At the HSE06 level, Cd₄Te₅Zn [I-4] shows a computed least direct gap of 1.61 eV, a computed band gap with spin-orbit coupling of 1.30 eV, a density of 5.64 g/cm³ and an energy above competing phases of 4 meV/atom. Experiment gives Cd0.8Zn0.2Te (alloy, F-43m) an optical gap of 1.57 eV (300 K, transmission cut-on energy, optical transmission). According to HSE06, AuI₃Rb₄ [Cmmm] has a computed least direct gap of 3.86 eV and a computed band gap with spin-orbit coupling of 3.80 eV. At the HSE06 level, Gd2TiO5 [Pnma] shows a computed least direct gap of 5.25 eV. According to HSE06, rock-salt SrTe [Fm-3m] has a computed least direct gap of 3.26 eV. Measurements on it find a smallest direct gap of 3.6 eV (optical spectroscopy). According to HSE06+D3, BiSiTe₃ [P-31m] has a computed least direct gap of 1.06 eV, a computed band gap with spin-orbit coupling of 0.07 eV, a density of 6.64 g/cm³ and an energy above competing phases of -37 meV/atom. Experimentally, BiSiTe3 (R-3) has a band gap of 0.25 eV (infrared absorption edge). At the HSE06 level, ilmenite-type TiSnO3 [R-3] shows a computed least direct gap of 2.35 eV and a computed band gap with spin-orbit coupling of 1.88 eV. In experiments on it, the band gap is 1.82 eV (powder, diffuse reflectance). According to HSE06, Ga4Se3S [Cm] has a computed least direct gap of 2.00 eV and a computed band gap with spin-orbit coupling of 1.97 eV. According to HSE06, CrO₆ReSr [P312] has a computed least direct gap of 2.44 eV and a computed band gap with spin-orbit coupling of 2.35 eV. At the HSE06 level, BaCuLaTe₃ [Pnma] shows a computed least direct gap of 1.42 eV and a computed band gap with spin-orbit coupling of 1.17 eV. According to HSE06, Ge₄O₁₀Zr [P-1] has a computed least direct gap of 3.99 eV, a computed band gap with spin-orbit coupling of 3.99 eV, a density of 6.03 g/cm³ and an energy above competing phases of 79 meV/atom. According to HSE06, PbGe2O6 [P-31m] has a computed least direct gap of 1.74 eV. At the r2SCAN+rVV10 level, zinc-blende AlAs [F-43m] shows a computed least direct gap of 2.66 eV. In the lab, it shows a smallest direct gap of 3.14 eV (zincblende, 300 K, transmission). At the HSE06 level, Br₂FLa₂N [Ibam] shows a computed least direct gap of 3.87 eV, a computed band gap with spin-orbit coupling of 3.84 eV, a density of 5.82 g/cm³ and an energy above competing phases of -42 meV/atom. At the HSEsol level, Sn3GeO5 [P21] shows a computed least direct gap of 2.53 eV, a computed band gap with spin-orbit coupling of 2.16 eV, a density of 5.90 g/cm³ and an energy above competing phases of 104 meV/atom. At the HSE06 level, GeSbTe₃ [R-3] shows a computed least direct gap of 0.54 eV and a computed band gap with spin-orbit coupling of 0.34 eV. According to HSE06, Ba₂GeP₂ [P2₁/c] has a computed least direct gap of 1.19 eV and a computed band gap with spin-orbit coupling of 0.95 eV.